optB86b-vdW run on monoclinic Ir4GeSi3 (Pm, No. 6) finished: DOS within ~0.2 eV of EF = 0.495 states/eV per atom
r²SCAN+rVV10 run on orthorhombic PbSnSi2O8 (Pmmm, No. 47), lattice parameters set to SnGeSi2O8 values finished: directionally averaged hole effective mass (harmonic mean) = 1.302 m₀
Stillinger-Weber (force field) run on trigonal Cd2SeTe (P3m1, No. 156), biaxial ε∥ = -1%, (11-20) plane finished: lowest optical phonon frequency at Γ (imaginary shown as negative) = 62.62 cm⁻¹
DFT-PBEsol run on L10 PtPd (P4/mmm), -1.5% biaxial strain in the (001) plane, other dimensions held finished: DOS within ~0.2 eV of EF = 1.751 states/eV per atom, energy difference ΔE with respect to the unstrained lattice = 12.11 meV/atom, mean in-plane normal stress in the tension-positive convention = -8.718 GPa
DFT (LDA) run on rhombohedral Zr2Si3C3Sn2 (R3m, No. 160) finished: DOS within ~0.2 eV of EF = 0.286 states/eV per atom
MACE-MPA-0+D3(BJ) (machine-learned potential) run on monoclinic Zn3CdMg2O6 (Cm, No. 8), uniaxial strain ∥ [001]: -1.5% finished: mean atomic volume = 12.6 Å³/atom
r²SCAN+rVV10 run on WSe2, atomically thin sheet, biaxial in-plane strain ε = +0.5% finished: ionization potential (IP) = 5.37 eV
EAM (force field) run on monoclinic Al3Cu4 (C2/m, No. 12), biaxial ε∥ = +1%, (001) plane finished: mean atomic volume = 12.9 Å³/atom
DFT-PBEsol run on Li2InSb (P4/mmm) finished: DOS within ~0.2 eV of EF = 0.287 states/eV per atom, average Fermi velocity = 10.34 10⁵ m/s
r²SCAN+rVV10 run on trigonal Zn5MgSe3Te3 (P3m1, No. 156) finished: mean atomic volume = 26.0 Å³/atom
rev-vdW-DF2 run on monoclinic FeCuI4 (Cm, No. 8) finished: unit-cell parameter a = 7.076 angstrom, unit cell dimension b = 3.858 angstrom, lattice parameter c = 13.22 angstrom, density = 5.782 g/cm3, avg. NN distance rNN = 2.721 angstrom, β (conventional cell) = 93.75 degrees
PBEsol+D3(BJ) run on alpha-quartz SiO2 (P3221), +2% biaxial strain in the (0001) plane finished: mean atomic volume = 12.8 Å³/atom; vs measured: unstrained SiO2 (P3221): volume = 13.03 Å³/atom (diffraction)